Simulation summary

Crystal & Space group & System & Theory & Result & experiment \\
\hline
ordered Ga$_{0.25}$Al$_{0.75}$P$_{0.25}$Sb$_{0.5}$As$_{0.25}$ & Pm & $\mathrm{Sn_{Sb}}$ (next to 4 Al), substitution level 1/8 & DFT-r2SCAN & a 6.843 Å; length of lattice vector b 4.092 Å; unit cell dimension c 7.204 Å; average of the 4 shortest interatomic distances from the doping site 2.636 Å; relative variation of the volume per atom 0.030 % & - \\
ordered W$_{0.5}$Mo$_{0.5}$Te$_2$ & P$\bar{6}$m2 & $\mathrm{Bi_{Te}}$ (next to 3 W), substitution level 1/16 & rVV10 & a 3.590 Å; unit cell dimension c 14.31 Å; average of the 3 shortest interatomic distances from the doping site 2.918 Å; relative variation of the volume per atom -0.002 % & - \\
CoNiSi$_4$ & P4/mmm & - & DFT-PBEsol & a 3.772 Å; unit cell dimension c 5.334 Å & - \\
NaAlSTe & Pmm2 & - & DFT-r2SCAN & a 3.875 Å; length of lattice vector b 4.192 Å; unit cell dimension c 6.917 Å & - \\
TaNbC & P3m1 & $\mathrm{Mo_{Ta}}$, substitution level 1/9 & DFT-PBE & a 3.124 Å; unit cell dimension c 4.963 Å; average of the 3 shortest interatomic distances from the doping site 2.152 Å; relative variation of the volume per atom -0.523 % & - \\
t-HfO$_2$ & - & - & DFT-PBEsol & a 3.552 Å; unit cell dimension c 5.131 Å; crystal density 10.80 g/cc & HfO2 (phase not stated): density = 10.108 g/cm³ (X-ray diffraction) \\
Na$_4$TlCl$_4$Br & R$\bar{3}$m & - & DFT-PBEsol & a 4.071 Å; unit cell dimension c 51.20 Å; crystal density 3.512 g/cc; mean nearest-neighbour (NN) spacing 2.866 Å; separation of the closest pair of atoms 2.817 Å & - \\
TaMo$_2$SbN$_2$ & P4mm & - & DFT-PBEsol & a 3.083 Å; unit cell dimension c 8.373 Å; crystal density 10.91 g/cc; mean nearest-neighbour (NN) spacing 2.247 Å; separation of the closest pair of atoms 2.109 Å & - \\
CoCuGeSi & Pmn21 & - & DFT-PBE & a 3.279 Å; length of lattice vector b 5.572 Å; unit cell dimension c 5.827 Å; crystal density 6.963 g/cc; mean nearest-neighbour (NN) spacing 2.335 Å; separation of the closest pair of atoms 2.287 Å & - \\
ScAl3N4 & Pm-3m & - & DFT-PBEsol & a 4.188 Å & - \\
Ni$_3$In$_2$S$_2$ & R$\bar{3}$m & - & DFT-PBE & a 5.436 Å; unit cell dimension c 13.64 Å & a = 5.37, c = 13.53 Å (shandite, 300 K, hexagonal setting, X-ray diffraction) \\
Pb3SSeTe & P3m1, No. 156 & bismuth dopant on a lead site (BiPb) (next to 3 S and 3 Se), 1 of 12 replaced & DFT (LDA) & a 4.326 Å; unit cell dimension c 10.35 Å; average of the 6 shortest interatomic distances from the doping site 2.914 Å; relative variation of the volume per atom -0.290 % & - \\
LaSe & Immm & - & DFT-PBEsol & a 4.247 Å; length of lattice vector b 4.264 Å; unit cell dimension c 6.021 Å; crystal density 6.636 g/cc; mean nearest-neighbour (NN) spacing 3.009 Å; mean La–neighbor distance (6 nearest neighbors) 3.010 Å & - \\
beta-Ge$_3$N$_4$ & P6$_3$/m & $\mathrm{Al_{Ge}}$, substitution level 1/12 & DFT-PBE & a 8.150 Å; unit cell dimension c 3.104 Å; average of the 4 shortest interatomic distances from the doping site 1.862 Å; relative variation of the volume per atom 0.300 % & - \\
ordered In$_{0.2}$Ga$_{0.8}$Sb & R3m & - & DFT-PBEsol & a 4.381 Å; unit cell dimension c 53.71 Å; crystal density 5.595 g/cc; mean nearest-neighbour (NN) spacing 2.661 Å; separation of the closest pair of atoms 2.641 Å & - \\
Sr$_4$As$_2$O & I4/mmm & $\mathrm{La_{Sr}}$ (10-fold site), substitution level 1/20 & DFT-PBEsol & a 4.790 Å; unit cell dimension c 16.33 Å; average of the 2 shortest interatomic distances from the doping site 2.703 Å; relative variation of the volume per atom 0.206 % & - \\
Nb & - & (110) film, about 9 Å thick & DFT-PBE & a 3.303 Å; length of lattice vector b 4.671 Å; mean nearest-neighbour (NN) spacing 2.770 Å; thickness t measured between outermost atomic centres 6.817 Å & - \\
MoNbS2Se2 & P3m1 & - & PBE+D3(BJ) & a 3.286 Å; unit cell dimension c 12.26 Å & - \\
CuTi$_2$S$_4$ & I4$_1$/amd & $\mathrm{Pt_{Ti}}$, substitution level 1/8 & DFT-PBEsol & a 6.972 Å; unit cell dimension c 9.897 Å; average of the 6 shortest interatomic distances from the doping site 2.394 Å; relative variation of the volume per atom -0.086 % & - \\
B4 ZnO & - & $\mathrm{Mg_{Zn}}$, x_Mg = 25% & DFT-PBE & a 3.293 Å; unit cell dimension c 5.260 Å; average of the 4 shortest interatomic distances from the doping site 1.989 Å; relative variation of the volume per atom -0.502 % & - \\
FeNiB$_2$ & - & thin (010)-oriented layer, thickness ≈ 7 Å, indices referred to the ordered cell & DFT-PBEsol & a 2.990 Å; length of lattice vector b 7.264 Å; mean nearest-neighbour (NN) spacing 1.925 Å; thickness t measured between outermost atomic centres 5.720 Å & - \\
Nb4CN3 & Cmm2 & Se substituting for C, 1 in 4 & DFT (LDA) & a 5.750 Å; length of lattice vector b 5.940 Å; unit cell dimension c 5.147 Å; average of the 6 shortest interatomic distances from the doping site 2.385 Å; relative variation of the volume per atom 3.635 % & - \\
ordered GaTe$_{0.5}$Se$_{0.5}$ & P$\bar{6}$m2 & $\mathrm{Ge_{Ga}}$ (next to 1 Ga and 3 Te), substitution level 1/16 & PBE+D3(BJ) & a 3.944 Å; unit cell dimension c 16.30 Å; average of the 4 shortest interatomic distances from the doping site 2.624 Å; relative variation of the volume per atom -0.373 % & - \\
Li$_5$CuCl$_6$ & P3m1 & $\mathrm{Mg_{Li}}$ (site 2 of 5), substitution level 1/15 & DFT-PBE & a 3.966 Å; unit cell dimension c 18.95 Å; average of the 4 shortest interatomic distances from the doping site 2.505 Å; relative variation of the volume per atom 2.754 % & - \\